Calculated properties

Compound	Symmetry	System	Functional	Remark	Enthalpy of formation [eV per atom]	experimental value
ordered Zr₀.₅Hf₀.₅Si	Pmn2₁	-	r2SCAN meta-GGA	-	-0.9	-
KCsCAs₂	C2/m	(2,2) superlattice	DFT (PBEsol)	-	0.1	-
MnTi₂	I4/mmm	-	RPA@r2SCAN	-	-0.1	-
ordered Ta₀.₅Nb₁.₅CoNi	Cm	(2,2) superlattice	SevenNet-l3i5 (machine-learned potential)	-	-0.1	-
MoTeSeF	P2/m	(1,1) superlattice	HSE06 hybrid DFT	doubtful: it includes the strain energy of another functional's geometry	-0.6	-
Ni4AlGaSi2Ge4	P1	2 + 2 superlattice	DFT (PBEsol)	-	-0.4	-
Mo₂Nb₂C₃	R-3m	(2,2) superlattice	DFT (PBEsol)	-	-0.2	-
SnNiSb₂	P3m1	-	DFT (PBEsol)	-	0.1	-
AuAgCuPt₂Ba	Pma2	(2,2) superlattice	DFT (PBEsol)	-	-0.3	-
AlGaTe2	P4/nmm	4 + 4 superlattice	SevenNet-0 (machine-learned potential)	-	-0.2	-
La2ZrTiSiGe	P2221	1 + 1 superlattice	BEEF-vdW	doubtful: it includes the strain energy of another functional's geometry	-0.6	-
GaAu₃Te₄	I-42m	-	OFR2	doubtful: it includes the strain energy of another functional's geometry	-0.1	-
Ga₂ZnCuHf₄	R-3m	-	SevenNet-0 (machine-learned potential)	-	-0.3	-
ordered Cd₀.₅Hg₀.₅AsP	C222	(2,2) superlattice	PET-OMAD-S (machine-learned potential)	-	0.0	-
HfTiRhAu3	P4mm	2 + 2 superlattice	r2SCAN meta-GGA	-	-0.6	-
orthorhombic Cu₂GeSe₃	Imm2	-	PET-OMAD-S (machine-learned potential)	-	-0.2	formation enthalpy = -173.9 kJ/mol (298 K, EMF)
CuNiLa₂As₂	P-6m2	-	HSE06 hybrid DFT	-	-1.2	-
Fe3AlSiGe	Pmma	2 + 2 superlattice	r2SCAN meta-GGA	-	-0.1	-
NiMnN	P2₁2₁2	(2,2) superlattice	SevenNet-0 (machine-learned potential)	-	-0.1	-
Rb2MnBr2Cl2	I4/mmm	1 + 1 superlattice	PET-OMat-S (machine-learned potential)	not the ground state	-1.7	-
ordered Ta₀.₅Nb₀.₅S₂	R3m	(1,1) superlattice	r2SCAN+D3(BJ)	-	-1.3	-
BiMg₂Ba₂SbH₂	P2₁/m	(2,2) superlattice	DFT (PBEsol)	-	-0.7	-
ordered AgAl₀.₅Ga₀.₅O₂	P-3m1	(3,3) superlattice	HSE06 hybrid DFT	-	-1.6	-
MnTe	Fm-3m	-	TM	not the ground state	-0.1	MnTe (P63/mmc): formation enthalpy = -109 kJ/mol (at 298 K, from electromotive forces at 300–450 K)